First-principles data

| Crystal | Symmetry | Case | expt. | Theory | Volume per atom [A^3/atom] |
|---|---|---|---|---|---|
| Pd6HgZn | P4/mmm, no. 123 | - | - | DFT-r2SCAN | 15.3 |
| Cs2NaLuCl6 double perovskite | - | - | - | DFT-PBE | 31.7 |
| B4CN4 | Amm2, no. 38 | - | - | DFT-PBE | 12.7 |
| Rh2Ge | Pnma, no. 62 | - | volume = 13.73 Å³/atom (diffraction) | DFT-PBE | 14.2 |
| La2CuTiO6 | P2/m, no. 10 | - | - | r2SCAN+U | 12.2 |
| BeB4 | Pnma, no. 62 | - | - | DFT-PBE | 8.3 |
| Y(OH)2F | P21/m | - | - | r2SCAN+rVV10 | 9.4 |
| Nd3(OH)9·4H2O | Pm, no. 6 | - | - | r2SCAN+rVV10 | 8.5 |
| kieserite-type MnSeO4·H2O | - | - | - | r2SCAN+U | 11.6 |
| NaLi2Sc3F12 | P3, no. 143 | - | - | DFT-r2SCAN | 9.9 |
| Li5In2Al3S10 | C2, no. 5 | - | - | DFT-r2SCAN | 20.9 |
| Tm2Ir3Cu | Cm | - | - | DFT-r2SCAN | 16.9 |
| BaHfS3 | Pnma | - | - | DFT-r2SCAN | 24.6 |
| Ba2B7O8N3 | C2, no. 5 | - | - | DFT-r2SCAN | 12.7 |
| RbNbF6 | R-3 | - | - | DFT-r2SCAN | 16.2 |
| Ag3BiSe3 | R3c | - | - | r2SCAN+rVV10 | 24.0 |
| Ac5SbSe4 | I4/mmm, no. 139 | - | - | r2SCAN+rVV10 | 32.7 |
| W2CCl2 | R-3m, no. 166 | - | - | r2SCAN+rVV10 | 16.6 |
| WRu8Pt | Amm2, no. 38 | - | - | DFT-r2SCAN | 13.9 |
| TaRhPt | Ama2, no. 40 | - | - | DFT-r2SCAN | 15.6 |
| Cs2AgBiCl6 double perovskite | Fm-3m | - | volume = 31.43 Å³/atom (293 K, diffraction) | DFT-r2SCAN | 31.6 |
| SrCdSn | P-62m, no. 189 | - | - | DFT-r2SCAN | 29.2 |
| vacancy-ordered double perovskite Cs2SnCl6 | Fm-3m | - | volume = 30.78 Å³/atom (diffraction) | DFT-PBE | 34.5 |
| AgBiSeBr2 | Cmc21 | - | - | HSE06+D3 | 26.2 |
| LaNi4Al | Cmmm, no. 65 | - | - | DFT-r2SCAN | 14.6 |
| Tl2MgTe2 | P-3m1, no. 164 | - | - | r2SCAN+rVV10 | 31.8 |
| PtAsS | P213, no. 198 | - | - | DFT-r2SCAN | 17.9 |
| YTa2Si2 | P4/mbm, no. 127 | - | - | DFT-PBE | 18.3 |
| beta-TeO3 | - | - | volume = 11.27 Å³/atom (diffraction) | r2SCAN+U | 11.5 |
| BaCl3 | Pm-3m | no spin | - | DFT-PBE | 26.7 |
| cubic CaZrF6 | - | - | - | DFT-r2SCAN | 19.4 |
| KTcO(PO4) | P4122, no. 91 | - | - | DFT-r2SCAN | 14.2 |